According to GFN1-xTB (tight binding), SnPbSi14 (P-42m) (remark: without LO-TO splitting) has a top optical phonon of 429 cm-1.
According to GGA-PBE, Cd₂Hg₂S₃Te (P3m1) (remark: without LO-TO splitting) has a top optical phonon of 267 cm-1.
According to GGA-PBE, BaSrHf₂O₆ (Cmmm) (remark: without LO-TO splitting) has a top optical phonon of 763 cm-1.
According to MACE-MPA-0+D3(BJ) (machine-learned potential), Y2In2AlN5 (R-3m) (remark: without LO-TO splitting) has a top optical phonon of 597 cm-1.
According to GGA-PBE, Sn₂GeSi (P3m1) (remark: without LO-TO splitting) has a top optical phonon of 323 cm-1.
At the LDA level, cubic cesium lead iodide (under an applied pressure of 0.5 GPa) (remark: without LO-TO splitting) shows a top optical phonon of 111 cm-1.
At the GGA-PBE level, a sheet of WPCl (remark: without LO-TO splitting) shows a top optical phonon of 389 cm-1.
According to vdW-DF-cx, cubic perovskite KPbCl₃ (remark: without LO-TO splitting) has a top optical phonon of 187 cm-1.
According to PET-OMAD-S (machine-learned potential), CdHgW₂O₈ (P2) (remark: without LO-TO splitting) has a top optical phonon of 860 cm-1.
At the PET-OMAD-S (machine-learned potential) level, Li2TiWO6 (R3) (remark: without LO-TO splitting) shows a top optical phonon of 897 cm-1.
At the PET-OMat-S (machine-learned potential) level, Sc₃HfCu₈ (R3m) (remark: without LO-TO splitting) shows a top optical phonon of 282 cm-1.
At the r²SCAN level, calcium sulfate (F4̄3m) (-1% uniaxial deformation along [111]) (remark: without LO-TO splitting) shows a top optical phonon of 1128 cm-1. Experiment gives unstrained CaSO4 (Cmcm) a highest zone-centre phonon of 1160 cm⁻¹ (Raman).
At the GGA-PBE level, Rb₂NiTe₂ (Immm) (+4.5% shear, axes [100] and [010]) (remark: without LO-TO splitting) shows a top optical phonon of 232 cm-1.
According to GGA-PBEsol, ZrGe₄SiN₈ (R3m) (remark: without LO-TO splitting) has a top optical phonon of 940 cm-1.
At the GGA-PBEsol level, In₂Cu (Fm3̄m) (remark: without LO-TO splitting) shows a top optical phonon of 159 cm-1.
At the MACE-MPA-0 (machine-learned potential) level, Ge₄SeTe₃ (P4/mmm) (remark: without LO-TO splitting) shows a top optical phonon of 156 cm-1.
According to r2SCAN+D3(BJ), trigonal tellurium ((0001)-plane biaxial strain: +1.6%, cell clamped out of plane) (remark: without LO-TO splitting) has a top optical phonon of 140 cm-1. In experiments on unstrained Te (P3121), the highest zone-centre phonon is 141.2 cm⁻¹ (powder, Raman).
At the r²SCAN level, CdZn7S8 (P3m1) (+5.4% shear strain between [0001] and [1-100]) (remark: without LO-TO splitting) shows a top optical phonon of 347 cm-1.
According to PET-OMat-S (machine-learned potential), SnPb2Ge3 (I-4m2) (remark: without LO-TO splitting) has a top optical phonon of 199 cm-1.
At the PET-OMat-S (machine-learned potential) level, Al₂PAs (Pmn2₁) (remark: without LO-TO splitting) shows a top optical phonon of 412 cm-1.
According to GGA-PBEsol, L12 LuAl₃ (Pm3̄m) (remark: without LO-TO splitting) has a top optical phonon of 287 cm-1.
At the PET-MAD-S 1.6 (machine-learned potential) level, Si₃C₂Ge (Cmc2₁) (remark: without LO-TO splitting) shows a top optical phonon of 808 cm-1.
At the GGA-PBEsol level, In₄BrClI₂ (Cm) (under an applied pressure of 1 GPa) (remark: without LO-TO splitting) shows a top optical phonon of 119 cm-1.
At the GGA-PBE level, Mg4HfN4 (P-43m) (remark: without LO-TO splitting) shows a top optical phonon of 655 cm-1.
According to r²SCAN, Tl₂SiBrI₅ (I4mm) (remark: without LO-TO splitting) has a top optical phonon of 319 cm-1.
At the GGA-PBEsol level, Ga₃AlAs₄ (P4̄m2) (remark: without LO-TO splitting) shows a top optical phonon of 375 cm-1.
At the GGA-PBE level, YAl₃N₄ (Cmmm) (remark: without LO-TO splitting) shows a top optical phonon of 724 cm-1.
According to GFN1-xTB (tight binding), NaCl-type gallium arsenide (remark: without LO-TO splitting) has a top optical phonon of 105 cm-1. Experiment gives GaAs (F-43m) a highest zone-centre phonon of 269 cm⁻¹ (far-infrared ellipsometry).
According to PET-MAD-S 1.6 (machine-learned potential), tin disulfide (Pa3̄) (remark: without LO-TO splitting) has a top optical phonon of 319 cm-1. Measurements on SnS2 (P-3m1) find a highest zone-centre phonon of 339 cm⁻¹ (single crystal, room-temperature far-infrared reflectivity).
According to r2SCAN+D3(BJ)-ATM, Au₂BrCl (I4₁md) (remark: without LO-TO splitting) has a top optical phonon of 303 cm-1.
At the PET-OMat-S (machine-learned potential) level, CaAuAs (P6₃/mmc) (biaxial ε_∥ = +2%, (101̄0) plane) (remark: without LO-TO splitting) shows a top optical phonon of 194 cm-1.
According to SevenNet-l3i5 (machine-learned potential), HgZnSeTe (R3m) (-3% biaxial strain in the (10-10) plane, other dimensions held) (remark: without LO-TO splitting) has a top optical phonon of 181 cm-1.